LDA run on TiPdGe in F-43m finished: atomic volume = 16.5 Å3/atom; vs observed: TiPdGe (P-62m): volume 15.52 Å³/atom (293 K, diffraction)
PBEsol run on cesium tetrachlorozincate (Cs2ZnCl4) in I4/mmm finished: hole effective mass (harmonic mean over directions) = 1.061 m_e, Voigt–Reuss–Hill shear modulus = 8.13 GPa, modulus of elasticity (Hill average) = 21.37 GPa, elastic tensor component C11 = 33.72 GPa, elastic tensor component C12 = 9.74 GPa
SevenNet-l3i5 (machine-learned potential) run on CoNiAgIr in Pmm2, uniaxially strained by +1% along [010], zero transverse strain finished: energy relative to the unstrained structure = 1.276 meV atom⁻¹, uniaxial tensile stress (negative in compression) = 2.965 GPa
PBEsol run on Fe2P-type Pd2Ge, applied [0001]–[11-20] shear of +5.4% (remark: without LO-TO splitting) finished: highest phonon wavenumber at q = 0 (without LO–TO splitting) = 260 cm-1
PET-OMat-S (machine-learned potential) run on Ge2Si7C in R3m (remark: without LO-TO splitting) finished: highest phonon wavenumber at q = 0 (without LO–TO splitting) = 729 cm-1
BLYP run on Ti3Fe2Zn in P4/mmm finished: density of states within about 0.4 eV of the Fermi energy = 0.671 states/eV per atom
MACE-MPA-0 (machine-learned potential) run on Hf2CrN3 in Immm, +1.5% biaxial strain parallel to (001), zero out-of-plane strain finished: minimum optical phonon frequency ω_min at the Γ point (imaginary modes negative) = 94.11 cm-1
r2SCAN run on Cu3VS2Te2 in Cmm2 finished: a = 7.799 Å, unit-cell parameter b = 8.202 Å, unit-cell edge length c = 5.620 Å, ρ = 5.182 g/cm^3, average nearest-neighbor distance = 2.323 Å
rVV10 run on MoPdZn2 in P4/mmm finished: atomic volume = 15.0 Å3/atom
HSE12 run on titanium disulfide (TiS2) in P63mc, biaxially strained by +1.6% in the (0001) plane finished: computed direct gap Eg,dir = 1.507 eV
ωB97X run on InGa3O6 in R-3, at the lattice parameters of InAl3O6 finished: computed direct gap Eg,dir = 9.880 eV; vs observed: In0.5Ga1.5O3 (alloy, monoclinic beta-Ga2O3 type (dominant), C2/m): band gap 4.55 eV (film)
PBEsol run on La3YSe8 in Cm finished: enthalpy of formation = -1.64 eV/atom
HSE12s run on Si3C in P-3m1, uniaxially strained by +3% along [11-20] finished: density of states within about 0.2 eV of the Fermi energy = 0.103 states/eV per atom, energy relative to the unstrained structure = 7.154 meV atom⁻¹, uniaxial tensile stress (negative in compression) = 5.468 GPa
AM05 run on calcium tungstate (CaWO4) in P2/c, biaxially strained by -1.6% in the (100) plane finished: computed bandgap = 3.37 eV
HSE06 run on SrLi4P2 in R-3m finished: computed bandgap = 1.64 eV
r2SCAN run on Ba2TaSnO6 in Fm-3m finished: density of states within about 0.2 eV of the Fermi energy = 0.195 states/eV per atom
HSE06 run on ZrPdGa in P-6m2 finished: minimum optical phonon frequency ω_min at the Γ point (imaginary modes negative) = 99.64 cm-1
r2SCAN run on HgIn2SnI4 in C2/m finished: atomic volume = 38.6 Å3/atom
PBEsol run on VNi2Al3 in P4/mmm finished: elastic tensor component C33 = 191.5 GPa, elastic tensor component C44 = 134.4 GPa, unscreened plasma energy averaged over polarisation directions = 4.200 eV, basal-plane Drude plasma energy ħω_p = 4.089 eV, intraband plasma frequency ωp (E ∥ c) = 4.415 eV, orientation-averaged ρλ product = 13.04 10⁻¹⁶ Ω m²
r2SCAN run on KNaYScSe4 in P2/m finished: minimum optical phonon frequency ω_min at the Γ point (imaginary modes negative) = 78.17 cm-1, average electronic part of the relative permittivity = 5.546, directionally averaged long-wavelength refractive index = 2.355
PBEsol run on Li2InAlSeS3 in P1, +1.6% biaxial strain parallel to (001), zero out-of-plane strain finished: minimum optical phonon frequency ω_min at the Γ point (imaginary modes negative) = 84.70 cm-1
PBEsol run on CuCdInS3 in Cm finished: bulk elastic modulus = 70 GPa
r2SCAN run on PtPdAgMg in Pmmm finished: atomic volume = 15.8 Å3/atom
r2SCAN run on delafossite CuAlO2 in R-3m, -0.8% uniaxial strain along [11-20] finished: minimum optical phonon frequency ω_min at the Γ point (imaginary modes negative) = 157.1 cm-1, average electronic part of the relative permittivity = 5.271, directionally averaged long-wavelength refractive index = 2.296; vs observed: unstrained CuAlO2 (R-3m): electronic permittivity 5.1 (single crystal, in the basal plane, fit to refractive-index dispersion from interference fringes)
HSE12s run on Li2MgZnAs2 in P-4m2 (remark: without LO-TO splitting) finished: highest phonon wavenumber at q = 0 (without LO–TO splitting) = 409 cm-1
MGGAC run on RuGe2 in C2/m, at a pressure of 5 GPa finished: computed bandgap = 0.00 eV
HSE06 run on Cu3Zn2Al in Cmmm finished: minimum optical phonon frequency ω_min at the Γ point (imaginary modes negative) = 50.89 cm-1
rSCAN run on Cs2AuI in R3m finished: computed bandgap = 3.20 eV
PBEsol run on HfV3C2N2 in Pmmm finished: bulk elastic modulus = 284 GPa
r2SCAN run on Ag5Li in Pmmm finished: minimum optical phonon frequency ω_min at the Γ point (imaginary modes negative) = 37.56 cm-1
HSE06 run on Al3P2As in I-4m2 (remark: doubtful) finished: me* = 0.32 m_e
r²SCAN+rVV10 run on Ge2SeTe in R3m finished: a = 3.941 Å, unit-cell edge length c = 23.93 Å, ρ = 5.446 g/cm^3, average nearest-neighbor distance = 2.680 Å